First-principles data

Dy2AsO2 (I4/mmm) by PBEsol -> formation energy per atom -2.6 eV/atom
NaIBr6 (R-3, #148) by PBEsol (remark: doubtful) -> min. optical phonon freq. at Γ (imag. as negative) 34.72 1/cm
intermetallic CaLa2Ga3 (P4/mmm, #123), +1.2% uniaxial strain along [001] by PBEsol -> density of states within about 0.2 eV of the Fermi energy 0.807 states/eV per atom, E(ε) − E(0) 0.363 meV atom⁻¹, uniaxial normal stress (compression negative) 0.360 GPa
Au3PSe4 (Pmn2_1, #31) by HSE06 -> calculated band gap 1.1 eV
intermetallic Ru2CuAl3 (P4/mmm, #123) by r2SCAN -> cell parameter a 3.036 Å, cell parameter along the c axis 8.592 Å, density 7.269 g/cm3, average distance from each atom to its closest neighbor 2.545 Å
intermetallic SrMgAg5 (I-4m2, #119), -0.75% uniaxial strain along [001] by optB88-vdW -> density of states within about 0.2 eV of the Fermi energy 0.377 states/eV per atom
Ba4H4At3I (I4mm, #107) by r2SCAN (remark: without LO-TO splitting) -> ω_max(Γ) 819 1/cm
sodium ruthenium fluoride NaRuF6 (P312, #149) by HLE17 -> highest spin moment of any atom 2.207 Bohr magnetons
Y2S2Te (P-3m1, #164) by LDA -> effective mass of electrons 0.59 m_e
InB3P2Sb2 (P-4m2, #115) by PBEsol -> second-order elastic constant C33 190.9 GPa, second-order elastic constant C44 78.96 GPa, isotropic Poisson ratio (VRH) 0.233, empirically estimated Vickers hardness 9.920 GPa, longitudinal wave speed c_L in a polycrystal 5.963 km s⁻¹, shear sound speed (polycrystalline) 3.520 km s⁻¹
TlSiO3 (P-31m) by PBEsol -> density of states within about 0.2 eV of the Fermi energy 0.059 states/eV per atom, G_H 36.63 GPa, E_Hill 97.61 GPa, second-order elastic constant C11 170.2 GPa, second-order elastic constant C12 79.74 GPa, second-order elastic constant C13 61.28 GPa
ordered In0.5Al0.5Sb (P-4m2, #115), +1.6% biaxial strain in the (001) plane, other dimensions held by LAK -> E(ε) − E(0) 5.403 meV atom⁻¹, average in-plane stress (tensile positive) 1.578 GPa
Mo4Ir3Pt (Cmm2) by optPBE-vdW -> density of states within about 0.2 eV of the Fermi energy 0.598 states/eV per atom
GaBAs2 (R3m, #160), +1% biaxial strain in the (10-10) plane, other dimensions held by PBEsol -> E(ε) − E(0) 2.359 meV atom⁻¹, average in-plane stress (tensile positive) 2.305 GPa
ordered AlP0.8Sb0.2 (Imm2, #44) by PET-OMAD-S (machine-learned potential) -> Debye temperature derived from elastic moduli 421.8 K
KSbS2 (C2/c) by r2SCAN -> min. optical phonon freq. at Γ (imag. as negative) 50.44 1/cm, lattice thermal conductivity at 300 K, averaged over x, y and z 1.396 W/(m K), average lattice thermal conductivity of the isotopically pure crystal at 300 K 1.400 W/(m K); vs experiment: thermal conductivity 1.58 W/(m K) (300 K)